Simulation summary

KAgO2 [P21/c] / GW (G0W0@PBEsol) / calculated bandgap: 1.71 eV
Pb2SSe [R-3m] / HSE06@PBE / calculated bandgap: 0.57 eV [measured: PbS0.5Se0.5 (alloy, Fm-3m): band gap 0.33 eV (300 K)]